Simulation summary

At the r²SCAN+rVV10, averaged at 300 K level, Hg<sub>3</sub>As<sub>4</sub>O<sub>12</sub> in #162 shows a mean hole effective mass m<sub>h</sub>* of 1.11 m0.

At the r²SCAN+rVV10, averaged at 300 K level, HfZr2Cl6 in Cm shows a mean hole effective mass m<sub>h</sub>* of 0.67 m0.

At the r²SCAN+rVV10, averaged at 300 K level, MnSbSe2I in C2/m shows a mean hole effective mass m<sub>h</sub>* of 2.06 m0.

At the r²SCAN, averaged at 300 K level, La2FePdO6 in C2/m shows a mean hole effective mass m<sub>h</sub>* of 0.89 m0.

At the r²SCAN+rVV10, averaged at 300 K level, B2 TlBr shows a mean hole effective mass m<sub>h</sub>* of 0.42 m0. As measured, it has a hole mass of 0.7 m_e (cubic, polaron).

At the r²SCAN, averaged at 300 K level, TbCrSe<sub>3</sub> in #62 shows a mean hole effective mass m<sub>h</sub>* of 0.51 m0.

At the r²SCAN, averaged at 300 K level, Tl<sub>3</sub>SbS<sub>3</sub> in #160 shows a mean hole effective mass m<sub>h</sub>* of 1.03 m0. Experimentally, it has a hole mass of 0.88 m_e (heavy holes, 10 K, from exciton line shapes in wavelength-modulated reflection).

At the a calculation of effective masses (r²SCAN on HSE06's structure, without spin-orbit coupling) level, InGaTeO<sub>6</sub> in #149 shows a mean hole effective mass m<sub>h</sub>* of 5.06 m0, a DOS effective mass of electrons m<sub>de</sub> of 0.25 m0, a smallest principal value of the conduction-band effective mass tensor of 0.25 m0, a m*<sub>e</sub> along the heaviest axis of 0.27 m0, a splitting between the lowest and next conduction bands at the conduction band minimum of 4.89 eV and a hole density-of-states effective mass of 17.57 m0.

According to r²SCAN+rVV10, averaged at 300 K, MgCd<sub>2</sub>MnTe<sub>4</sub> in #121 has a mean hole effective mass m<sub>h</sub>* of 0.94 m0.

According to a calculation of effective masses (r²SCAN on HSE06's structure, without spin-orbit coupling), Rb<sub>2</sub>CuPdCl<sub>5</sub> in #123 has a mean hole effective mass m<sub>h</sub>* of 1.04 m0, a DOS effective mass of electrons m<sub>de</sub> of 0.53 m0, a smallest principal value of the conduction-band effective mass tensor of 0.52 m0, a m*<sub>e</sub> along the heaviest axis of 0.55 m0, a splitting between the lowest and next conduction bands at the conduction band minimum of 3.53 eV and a hole density-of-states effective mass of 2.24 m0.

At the r²SCAN+rVV10, averaged at 300 K level, CuIn<sub>2</sub>Se<sub>3</sub>I in #1 shows a mean hole effective mass m<sub>h</sub>* of 0.79 m0.

At the r²SCAN+rVV10, averaged at 300 K level, BaAg<sub>2</sub>Se<sub>2</sub> in #141 shows a mean hole effective mass m<sub>h</sub>* of 0.70 m0.

According to r²SCAN, averaged at 300 K, cubic BiF<sub>3</sub> has a mean hole effective mass m<sub>h</sub>* of 2.07 m0.

According to r²SCAN, averaged at 300 K, Ni2Cr2S5 in C2/m has a mean hole effective mass m<sub>h</sub>* of 1.23 m0.

According to r²SCAN, averaged at 300 K, Sr2CdWO6 in P21/c has a mean hole effective mass m<sub>h</sub>* of 2.80 m0.

At the r²SCAN+rVV10, averaged at 300 K level, MnGe<sub>3</sub>Te<sub>4</sub> in #156 shows a mean hole effective mass m<sub>h</sub>* of 0.06 m0.

According to r²SCAN+D4, averaged at 300 K, Ag<sub>2</sub>SO<sub>4</sub> in #68 has a mean hole effective mass m<sub>h</sub>* of 0.99 m0.

At the r²SCAN+rVV10, averaged at 300 K level, orthorhombic SnSe in #62 shows a mean hole effective mass m<sub>h</sub>* of 0.35 m0. Experiment gives SnSe (Pnma) a hole mass of 0.15 m_e (orthorhombic, density-of-states).

According to r²SCAN, averaged at 300 K, Sr<sub>2</sub>CoO<sub>3</sub> in #12 has a mean hole effective mass m<sub>h</sub>* of 7.71 m0.

At the r²SCAN+rVV10, averaged at 300 K level, ZrRuTe in F-43m shows a mean hole effective mass m<sub>h</sub>* of 0.75 m0.

At the r²SCAN+rVV10, averaged at 300 K level, CaSiI4 in P21/m shows a mean hole effective mass m<sub>h</sub>* of 2.01 m0.

According to r²SCAN+rVV10, averaged at 300 K, Sr2OI2 in Ibam has a mean hole effective mass m<sub>h</sub>* of 1.40 m0.

According to a calculation of effective masses (r²SCAN on HSE06's structure, without spin-orbit coupling), NaZn<sub>2</sub>ScO<sub>4</sub> in #160 has a mean hole effective mass m<sub>h</sub>* of 2.15 m0, a DOS effective mass of electrons m<sub>de</sub> of 0.40 m0, a smallest principal value of the conduction-band effective mass tensor of 0.34 m0, a m*<sub>e</sub> along the heaviest axis of 0.63 m0, a splitting between the lowest and next conduction bands at the conduction band minimum of 2.35 eV and a hole density-of-states effective mass of 4.67 m0.

According to r²SCAN+rVV10, averaged at 300 K, CdAs<sub>2</sub> in #98 has a mean hole effective mass m<sub>h</sub>* of 0.44 m0. In experiments on it, the hole mass is 0.094 m_e (along c, cyclotron resonance).